Calculated properties

rev-vdW-DF2 gives tantalum(IV) selenide (TaSe2) (space group R-3m, #166) (uniaxial strain ε = -2.25% along [11-20]) a theoretical Eg of 0.00 eV. As measured, unstrained TaSe2 (phase not stated) has a band gap of 0 eV (a metal, no gap). revPBE0 gives LiIBr2 (space group P63/mmc, #194) a theoretical Eg of 2.55 eV. TPSSh gives zinc-blende ZnS (space group F-43m) (+4.5% shear strain between [110] and [001]) a theoretical Eg of 2.92 eV. Experimentally, unstrained ZnS (sphalerite, F-43m) has a band gap of 3.7 eV (0 K). MS2 predicts that FeSi-type RuGe (uniaxial strain ε = +0.5% along [110]) has a theoretical Eg of 0.23 eV. Experimentally, unstrained RuGe (B20 cubic, P213) has a band gap of 0.15 eV (ceramic, electrical resistivity). LDA gives HfSn2O6 (space group P-31m, #162) (uniaxial strain ε = +2.4% along [0001]) a theoretical Eg of 2.94 eV. HSE06 predicts that CsAgTe (space group P4/nmm, #129) has a theoretical Eg of 1.72 eV. HSE06 predicts that zinc orthogermanate (Zn2GeO4) (space group I-42m, #121) has a theoretical Eg of 3.95 eV. Measurements on Zn2GeO4 (R-3) find a band gap of 4.9 eV (300 K). r2SCAN+SOC gives HfW2TiSi4 (space group Pm, #6) a theoretical Eg of 0.00 eV. RS-DDH predicts that Be2Si2N3Sb (space group C2, #5) has a theoretical Eg of 2.54 eV. HSE06 predicts that ordered Ge0.375Si0.625 (space group P-43m, #215) has a theoretical Eg of 1.08 eV. HSE06 gives ordered PtIn0.5Ga0.5 (space group P4/mmm, #123) a theoretical Eg of 0.00 eV. LDA gives germanium(IV) oxide (GeO2) (space group Fddd, #70) a theoretical Eg of 2.73 eV. When GeO2 (amorphous) is measured, the optical gap is 5.6 eV (absorption edge, fused glass).